{"compound": "Hf2Nb2CN3", "space_group": "Pmm2", "method": "DFT-r2SCAN", "average DOS within approximately ±0.2 eV of the Fermi level [states/eV per atom]": 0.316}
{"compound": "TiNbAu", "space_group": "P4/nmm", "system": "at 8 gigapascals", "method": "DFT-PBEsol", "remark": "without LO-TO splitting", "highest-frequency Γ mode without LO–TO splitting [cm⁻¹]": 265}
{"compound": "Cs2LiYI6", "space_group": "Fm-3m", "method": "DFT-r2SCAN", "heat of formation [eV/atom]": -1.82}
{"compound": "MgSc2Cu", "space_group": "P4/mmm", "method": "DFT (LDA)", "heat of formation [eV/atom]": -0.15}
{"compound": "Mg2HgZn3O6", "space_group": "P3m1", "method": "PBEsol+D3(BJ)", "heat of formation [eV/atom]": -1.72}
{"compound": "Cr7Ge", "space_group": "Pm-3", "system": "+1% biaxial strain parallel to (001)", "method": "DFT-r2SCAN", "average DOS within approximately ±0.2 eV of the Fermi level [states/eV per atom]": 0.773, "energy relative to the unstrained structure [meV/atom]": 3.960, "mean biaxial stress (tension positive) [GPa]": 5.298}
{"compound": "NaZn2AlS4", "space_group": "I-42m", "method": "MACE-MPA-0 (machine-learned potential)", "min. optical phonon freq. at Γ (imag. as negative) [cm⁻¹]": 88.43}
{"compound": "CaPt3B", "space_group": "P4mm", "method": "DFT-r2SCAN", "lattice parameter a [angstrom]": 3.990, "lattice parameter c [angstrom]": 4.933, "density ρ [g/cm³]": 13.45, "mean NN distance [angstrom]": 2.265}
{"compound": "SrCoO6I", "space_group": "P312", "method": "PBEsol+U", "computed E_g [eV]": 1.23}
{"compound": "ZrTaSnS6", "space_group": "P3m1", "system": "at 2 gigapascals", "method": "rVV10", "atomic volume [Å³/atom]": 21.1}
{"compound": "L12 MnNi3", "space_group": "Pm-3m", "system": "-1% uniaxial strain along [110]", "observed": "unstrained MnNi3 (Pm-3m): volume 11.60 Å³/atom (diffraction)", "method": "DFT-HSE06", "atomic volume [Å³/atom]": 11.5}
{"compound": "PbAg2Se2", "space_group": "P-3m1", "method": "DFT-r2SCAN", "remark": "doubtful", "reciprocal of the direction-averaged inverse hole effective mass [m_0]": 0.767}
{"compound": "In2Al2AsBi3", "space_group": "P3m1", "method": "LC-ωPBE", "computed E_g [eV]": 3.76}
{"compound": "MgLiVO4", "space_group": "Cmcm", "system": "at 10 gigapascals", "observed": "MgLiVO4 (Cmcm) at ambient pressure: band gap 3.43 eV (powder, UV-Vis diffuse reflectance)", "method": "DFT-HSE06", "computed direct gap E_g,dir [eV]": 5.327}
{"compound": "SrCaNBr", "space_group": "R3m", "method": "DFT-PBEsol", "heat of formation [eV/atom]": -1.48}
{"compound": "BiSb3Te4I4", "space_group": "P3m1", "method": "DFT (LDA)", "reciprocal of the direction-averaged inverse hole effective mass [m_0]": 0.509, "G_VRH [GPa]": 15.60, "modulus of elasticity (Hill average) [GPa]": 39.26, "elastic tensor component C11 [GPa]": 58.41, "elastic tensor component C12 [GPa]": 16.81, "elastic tensor component C13 [GPa]": 16.42}
{"compound": "NiSbSe", "space_group": "Pmn2_1", "method": "DFT-r2SCAN", "average DOS within approximately ±0.2 eV of the Fermi level [states/eV per atom]": 0.567, "Drude plasma energy ħω_p averaged over directions [eV]": 4.172, "bulk resistivity × MFP, directional mean [10⁻¹⁶ Ω m²]": 13.36}
{"compound": "CdAl4P4Te", "space_group": "R3m", "system": "under uniaxial strain of -2% in the [11-20] direction", "method": "DFT-r2SCAN", "computed E_g [eV]": 0.30}
{"compound": "Pt2AuAl", "space_group": "P4/mmm", "method": "EAM (force field)", "min. optical phonon freq. at Γ (imag. as negative) [cm⁻¹]": 79.29}
{"compound": "MoCo", "space_group": "P4/mmm", "method": "AM05", "average DOS within approximately ±0.4 eV of the Fermi level [states/eV per atom]": 0.809}
{"compound": "MgZnO2", "space_group": "P6_3mc", "system": "at 1.5 gigapascals", "method": "rigid-ion Morse (force field)", "atomic volume [Å³/atom]": 11.7}
{"compound": "SrMg3SnN4", "space_group": "Cm", "system": "+0.75% biaxial strain parallel to (001)", "method": "evGW@r2SCAN", "computed E_g [eV]": 2.55}
{"compound": "ZrGeSb", "space_group": "P4/nmm", "system": "+2% uniaxial deformation along [001], cell otherwise fixed", "method": "OFR2", "average DOS within approximately ±0.2 eV of the Fermi level [states/eV per atom]": 0.340, "energy relative to the unstrained structure [meV/atom]": 4.617, "stress along the uniaxial loading direction (positive for tension) [GPa]": 3.989}
{"compound": "Ti3C2", "space_group": "C2/m", "method": "HISS+SOC", "average DOS within approximately ±0.2 eV of the Fermi level [states/eV per atom]": 0.316}
{"compound": "In3VNi2Se6", "space_group": "P-62m", "method": "MACE-MPA-0 (machine-learned potential)", "bulk elastic modulus [GPa]": 43}
{"compound": "In2Ti2O7", "space_group": "C2/m", "system": "-2% biaxial strain parallel to (001)", "method": "DFT-HSE06", "min. optical phonon freq. at Γ (imag. as negative) [cm⁻¹]": 102.1}
{"compound": "GeSiC2", "space_group": "P-4m2", "system": "-1.2% biaxial strain parallel to (001)", "method": "r2SCAN+D3(BJ)", "computed direct gap E_g,dir [eV]": 2.225}
{"compound": "In3GaSe4", "space_group": "R3m", "system": "-1.5% biaxial strain parallel to (0001)", "method": "rVV10", "energy relative to the unstrained structure [meV/atom]": 3.094, "mean biaxial stress (tension positive) [GPa]": -1.148}
{"compound": "CsIrSe2", "space_group": "R3m", "method": "DFT (LDA)", "computed E_g [eV]": 0.90}
{"compound": "Hf8Ga2SiGe", "space_group": "P422", "method": "TPSS", "remark": "doubtful: it includes the strain energy of another functional's geometry", "heat of formation [eV/atom]": -0.61}
{"compound": "wurtzite InP", "space_group": "P63mc", "system": "+1.5% uniaxial strain along [1-100]", "method": "MACE-MPA-0 (machine-learned potential)", "energy relative to the unstrained structure [meV/atom]": 1.363, "stress along the uniaxial loading direction (positive for tension) [GPa]": 1.098}
{"compound": "fluorite CaF2", "observed": "a = 5.46 Å (cubic), density 3.18 g/cm³ (CaF2 type)", "method": "DFT-r2SCAN", "lattice parameter a [angstrom]": 5.439, "density ρ [g/cm³]": 3.223, "mean NN distance [angstrom]": 2.355, "minimum first-shell distance around Ca [angstrom]": 2.355, "maximum distance from Ca to its first-shell neighbors [angstrom]": 2.355}